Calculated properties

DFT-PBEsol run on Sr3HfTiO7 (I4mm) finished: volume per atom = 13.7 Å^3/atom
PET-OMAD-S (machine-learned potential) run on intermetallic BaSrBi6 (No. 123), uniaxial strain ε = -1% along [100] finished: volume per atom = 31.6 Å^3/atom
DFT (LDA) run on intermetallic TiTaCo6 (No. 123), uniaxial strain ε = +3.6% along [100] finished: volume per atom = 11.1 Å^3/atom
PET-OMAD-S (machine-learned potential) run on Ta3NbC4 (tantalum niobium carbide) (No. 12), (001) biaxial strain, ε = +1% finished: volume per atom = 11.1 Å^3/atom
DFT-PBEsol run on intermetallic IrCu2In (No. 160), at 2.5 GPa finished: volume per atom = 14.0 Å^3/atom
DFT-r2SCAN run on CdO3Si (No. 12) finished: volume per atom = 10.7 Å^3/atom [lab value: CdO3Si (P21/c): volume 12.62 Å³/atom (293 K, diffraction)]
SevenNet-l3i5 (machine-learned potential) run on intermetallic CaPb2 (No. 194) (remark: doubtful: it relaxed to a cell whose proportions differ from the given one's by over 8%) finished: volume per atom = 33.4 Å^3/atom
CHGNet 0.3.0+D3(BJ) (machine-learned potential) run on Ga2ScN3 (gallium scandium nitride) (No. 186) finished: volume per atom = 12.4 Å^3/atom